Task: estimate the EAM (force field) result for Au2Cu (space group Fmmm, no. 69) (I4mm order).
Answer: volume per atom 15 Å³/atom

Q: What does r2SCAN meta-GGA give for WAg (space group Pm-3m, no. 221) (at 9 GPa)?
A: The cell parameter a is 3.158 angstrom, the volumetric mass density is 15.38 g/cm3, the average nearest-neighbor distance is 2.735 angstrom, the min. W–1NN distance is 2.735 angstrom, the longest W–neighbour distance in the first coordination sphere is 2.735 angstrom and the relative change in volume ΔV/V0 is -3.699 %.

Q: What does DFT (PBEsol) give for RbLiGeF6 (space group P312, no. 149) (remark: doubtful)?
A: The harmonic average of the effective mass of holes over crystal directions is 7.825 m0.

Q: What does vdW-DF3-opt1 give for rock-salt yttrium monosulfide?
A: The density of electronic states g(E) within roughly 0.2 eV on either side of the Fermi level is 0.448 states/eV per atom, the average band velocity magnitude at EF is 8.844 10⁵ m/s, the shear modulus (VRH average) is 46.63 GPa, the Young's modulus (Voigt–Reuss–Hill average) is 121.6 GPa, the single-crystal elastic constant C11 is 255.6 GPa and the single-crystal elastic constant C12 is 27.02 GPa.
Experiment gives YS (Fm-3m) a shear modulus of 48.88 GPa (NaCl type, polycrystal), a Young's modulus of 125.5 GPa (single crystal, isotropic average of ultrasonic single-crystal elastic constants), a C11 of 250 GPa and a C12 of 20 GPa.

Q: What does BEEF-vdW give for Ta2Ni5Pd5 (space group Pmmm, no. 47) (-3% uniaxial strain along [010], other dimensions held)?
A: The density of electronic states g(E) within roughly 0.4 eV on either side of the Fermi level is 0.769 states/eV per atom, the strain energy is 10.91 meV per atom and the uniaxial normal stress (compression negative) is -8.384 GPa.

Task: estimate the r2SCAN meta-GGA result for CdGa4Sb4Se (space group R3m, no. 160).
Answer: volume per atom 29 Å³/atom

Task: estimate the DFT-LDA result for B3 beryllium telluride (+1.6% biaxial strain in the (111) plane).
Answer: calculated minimum direct band gap 3.316 eV
In experiments on unstrained BeTe (zinc blende, F-43m), the smallest direct gap is 4.1 eV (300 K, optical reflection).

Q: What does TPSS give for Ti2SiGeO8 (space group I-4m2, no. 119) (on the lattice of Zr2SiGeO8)?
A: The electron effective mass is 4.16 m0.

Task: estimate the SevenNet-l3i5 (machine-learned potential) result for PdCo4 (space group C2/m, no. 12).
Answer: minimum optical phonon frequency ω_min at the Γ point (imaginary modes negative) 109.9 cm⁻¹

Task: estimate the r2SCAN meta-GGA result for Sb2AsTe (space group C2/m) (P2/m order with 50% unlike pairs).
Answer: volume per atom 28 Å³/atom

Task: estimate the HSE06+D3 result for Al3GaS4F4 (space group P3m1, no. 156).
Answer: calculated energy gap 5.0 eV

Q: What does vdW-DF-C09 give for zinc telluride (space group P6_3/mmc, no. 194) (at 6 GPa)?
A: The volume per atom is 26 Å³/atom.
As measured, ZnTe (F-43m) at ambient pressure has a volume of 28.22 Å³/atom (diffraction).